Compound	Space group	Theory	Result	experiment
AgPd₃	Pm-3m	DFT-HSE06	formation energy -0.07 eV/atom	-
MoB₂ (molybdenum diboride)	Pmmn	DFT-PBEsol	volume 9.4 Å³/atom	MoB2 (P6/mmm): volume 8.14 Å³/atom (diffraction)
Ru₃Sc₂Si₃Ta	Amm2	LAK	calculated band gap 0.00 eV	-
AlInSe₂	C2/c	DFT-HSE06	formation energy -0.79 eV/atom	-